Calculated properties

compound  space group  case  experimental value  method  remark  result
SnSiGe2  I-42d, #122  (001) in-plane biaxial strain of +1.5%  -  PET-OMAD-S (machine-learned potential)  -  strain energy per atom 2.794 meV/atom; mean in-plane stress σ∥ (positive = tensile) 1.204 GPa
Nowotny–Juza LiMgAs  -  [001] axis strained uniaxially by +0.75%  -  DFT-PBE  -  strain energy per atom 0.256 meV/atom; uniaxial normal stress (compression negative) 0.628 GPa
Zn4SSe3  Pm, #6  -  -  PBE+D3  -  atomic volume 22.0 Å³ per atom
4H-zinc monosulfide  P63mc, #186  (0001) in-plane biaxial strain of +1.5%  unstrained ZnS (4-layer polytype, P63mc): volume 19.81 Å³/atom (diffraction)  DFT-PBE  -  atomic volume 20.9 Å³ per atom
chalcopyrite CuTlSe2  -  -2.25% (110) biaxial strain, out-of-plane dimension fixed  -  DFT-PBEsol  -  strain energy per atom 11.21 meV/atom; mean in-plane stress σ∥ (positive = tensile) -3.205 GPa
In2GaAs2Sb  P-3m1  -0.8% biaxial strain in the (0001) plane  -  DFT-PBE  without LO-TO splitting  highest-frequency Γ mode without LO–TO splitting 132 cm⁻¹
Mg2ZnO3  P-3m1, #164  uniaxially strained by +1.6% along [0001], zero transverse strain  -  GW (G0W0@PBE)  -  computed band gap 5.02 eV
Ba2ScNbO6  Pmm2, #25  -  -  DFT-PBEsol  -  atomic volume 13.9 Å³ per atom
LaSb2FeO6  R3  at 5 GPa  -  DFT-PBE  -  highest spin moment of any atom 4.088 Bohr magnetons
ZrTi2Nb2N5  Imm2, #44  -  -  PET-OMat-S (machine-learned potential)  -  atomic volume 10.7 Å³ per atom
MoSSe  P-6m2, #187  -  -  PBE+D3(BJ)  -  atomic volume 18.4 Å³ per atom
Ga2Al3N5  R3m, #160  -  Al0.6Ga0.4N (alloy, wurtzite, P63mc): band gap 4.72 eV (film, 295 K, optical transmission)  DFT-PBEsol  -  computed band gap 2.83 eV